First-principles data

Q: What does HSE06 give for the intermetallic HfPdAgIn(1 1 0) surface (space group F-43m, cubic) (film thickness 7.0 Å) (remark: doubtful)?
A: The density of states N(E) averaged over approximately EF ± 0.2 eV is 0.600 states/eV per atom.

Task: estimate the HSE06 result for a neutral Ag-site vacancy (VAg) (site 1 of 3) in intermetallic Ba2Ag4Zn3Ga (space group P-4m2, tetragonal) (30-atom cell, chemical potentials of the pure elements) (remark: doubtful: it includes the strain energy of another functional's geometry).
Answer: formation energy E_f 0.49 eV

Q: What does r2SCAN give for the (110) surface of La2YCu3O6 (space group C2/m) (3.6 Å film)?
A: The computed Eg^dir is 2.236 eV.

Task: estimate the HSE06 result for the indium chromium gallium fluoride InCrGaF6 (space group C2, monoclinic).
Answer: cell parameter a 5.654 Å, unit-cell parameter b 9.122 Å and c lattice constant 6.013 Å

Q: What does HSE06 give for intermetallic FeRuAl6 (space group Pmn2_1, orthorhombic)?
A: The onset energy of strong light absorption (abs. coeff. 10/μm) is 1.497 eV, the R(589 nm) is 43.69 %, the refractive index at 589 nm is 4.555 and the extinction coefficient κ (λ = 193 nm) is 2.636.

Task: estimate the r²SCAN+D4 result for O substituting for F in LiBiF4 (space group I41/a) (1 in 16).
Answer: total magnetic moment per cell 1 Bohr magnetons and largest on-site spin moment 0.415 Bohr magnetons

Q: What does PET-MAD-S 1.6 (machine-learned potential) give for MgPd6Ag5 (space group Cmmm)?
A: The lowest optical phonon frequency at Γ (imaginary shown as negative) is 78.56 cm-1.

Q: What does LDA give for a neutral Mg-site vacancy (VMg) (20-fold site) in intermetallic Mg3Ag2Al7 (space group R-3m, rhombohedral) (48-atom cell, chemical potentials of the pure elements) (remark: doubtful: it includes the strain energy of another functional's geometry)?
A: The formation energy E_f is 1.07 eV.

Task: estimate the HSE06 result for the (11-20) surface of strontium calcium copper arsenide SrCaCu2As2 (space group P-3m1, trigonal) (film thickness 6.3 Å).
Answer: ionisation energy 4.29 eV

Q: What does r2SCAN give for the (001) surface of CuPSe (space group Pnma) (5.4 Å film)?
A: The average distance from each atom to its closest neighbor is 2.177 Å, the slab thickness between the outermost nuclei is 4.129 Å and the smallest interatomic separation is 2.151 Å.

Task: estimate the r2SCAN result for a neutral interstitial O atom (O(i)) in LiAcSbH (space group P3m1, trigonal) (32-atom cell, chemical potentials of the pure elements).
Answer: formation energy E_f -3.30 eV

Task: estimate the HSE06 result for substitutional Pt on the Pd site (PtPd) (site 1 of 3) in intermetallic Ca3La3Pd4 (space group C2, monoclinic) (substitution level 1/12).
Answer: density of states N(E) averaged over approximately EF ± 0.4 eV 0.605 states/eV per atom

Task: estimate the HISS result for the (1 0 0) surface of lead tin selenide Pb3SnSe4 (space group I4/mmm, tetragonal) (film thickness 6.1 Å) (remark: doubtful: it includes the strain energy of another functional's geometry).
Answer: surface formation energy 0.10 J m⁻²

Q: What does HSE06 give for the intermetallic Mg5Pt2(0 0 1) surface (space group C2/c, monoclinic) (film thickness 7.5 Å)?
A: The density of states N(E) averaged over approximately EF ± 0.2 eV is 0.344 states/eV per atom.

Task: estimate the HSE06 result for substitutional Si on the Ga site (SiGa) (4-fold site) in intermetallic SrFeGa4 (space group Pmma, orthorhombic) (substitution level 1/16).
Answer: density of states N(E) averaged over approximately EF ± 0.4 eV 0.283 states/eV per atom, near-EF spin polarization -13.38 % and largest on-site spin moment 2.578 Bohr magnetons

Task: estimate the HSE06+D3 result for ZrOTe (space group P4/nmm, tetragonal).
Answer: volume per atom 19.8 Å^3/atom

Task: estimate the r²SCAN+SOC result for the (11-20) surface of gadolinium aluminum silicide GdAl2Si2 (space group P-3m1, trigonal) (film thickness 8.3 Å).
Answer: density of states N(E) averaged over approximately EF ± 0.2 eV 0.382 states/eV per atom, largest on-site spin moment 6.951 Bohr magnetons and largest magnitude of the atomic orbital moment μL 0.017 Bohr magnetons

Task: estimate the AM05 result for intermetallic Ca3Mg4 (space group P6_3/m, hexagonal).
Answer: density of states N(E) averaged over approximately EF ± 0.4 eV 0.771 states/eV per atom

Task: estimate the rVV10 result for a neutral B interstitial (B(i)) in rhombohedral BN (supercell of 64 atoms) (remark: doubtful).
Answer: computed max. energy gap near EF 0.964 eV
Experimentally, undoped BN (3-layer polytype, R3m) has an optical gap of 5.95 eV (8 K, micro-photoluminescence).

Task: estimate the HSE06 result for Pt5Ni4Cu (space group P4/mmm) (remark: doubtful: it includes the strain energy of another functional's geometry).
Answer: formation energy from the elements -0.32 eV per atom

Q: What does r2SCAN give for substitutional Cu on the Al site (CuAl) in L21 NbRu2Al (substitution level 1/8)?
A: The cell parameter a is 6.146 Å, the ⟨d⟩ from the doped site to its 8 NNs is 2.691 Å and the relative change in mean atomic volume is -0.380 %.

Q: What does r2SCAN give for substitutional Fe on the Sc site (FeSc) in scandium carbide Sc2C (space group P-3m1, trigonal) (substitution level 1/18) (remark: doubtful: the cells may be in different spin or electronic states, so their differences needn't come from the stated change)?
A: The density of states N(E) averaged over approximately EF ± 0.4 eV is 0.537 states/eV per atom.

Q: What does AM05 give for a neutral Ga-site vacancy (VGa) (site 2 of 4) in Ga4Al2PAs5 (space group Pm, monoclinic) (24-atom cell, chemical potentials of the pure elements) (remark: doubtful: it includes the strain energy of another functional's geometry)?
A: The formation energy E_f is 3.59 eV.

Q: What does r2SCAN give for the intermetallic MgScHfFe(1 1 0) surface (space group P4mm, tetragonal) (film thickness 6.5 Å)?
A: The computed Eg is 0.00 eV.

Q: What does SevenNet-l3i5 (machine-learned potential) give for Eu (space group P6_3/mmc, hexagonal)?
A: The volume per atom is 43.4 Å^3/atom.
Measurements on Eu (Im-3m) find a volume of 48.86 Å³/atom (diffraction).

Task: estimate the r2SCAN result for substitutional Pd on the Au site (PdAu) in intermetallic AuCu2Zn (space group I4/mmm, tetragonal) (substitution level 1/8).
Answer: cell parameter a 3.786 Å, c lattice constant 7.515 Å, ⟨d⟩ from the doped site to its 12 NNs 2.642 Å and relative change in mean atomic volume -0.651 %

Task: estimate the HSE06 result for LaY2O4I (space group P4/mmm).
Answer: volume per atom 19.1 Å^3/atom

Task: estimate the r2SCAN result for D019 WIr3 (space group P63/mmc).
Answer: C33 725.6 GPa, C44 184.8 GPa, ν_VRH 0.265, aggregate compressional wave velocity VP 5.513 km s⁻¹, aggregate shear-wave velocity VS 3.116 km s⁻¹ and θD^el 423.7 K

Task: estimate the PBEsol result for the (11-20) surface of cesium terbium sulfide CsTbS2 (space group R-3m, rhombohedral) (film thickness 8.1 Å).
Answer: conduction band minimum below the vacuum level 3.16 eV

Task: estimate the r²SCAN+rVV10 result for the (0 0 1) surface of scandium cobalt tin germanide ScCo4Sn2Ge4 (space group I-42m, tetragonal) (film thickness 12.4 Å).
Answer: computed Eg 0.00 eV

Task: estimate the BEEF-vdW result for substitutional Pb on the Al site (PbAl) in intermetallic Sc4Cu2GaAl (space group R-3m, rhombohedral) (substitution level 1/4).
Answer: density of states N(E) averaged over approximately EF ± 0.4 eV 0.746 states/eV per atom

Q: What does mTASK give for Cs2HfBr5I (space group I4mm, tetragonal)?
A: The computed Eg is 4.10 eV.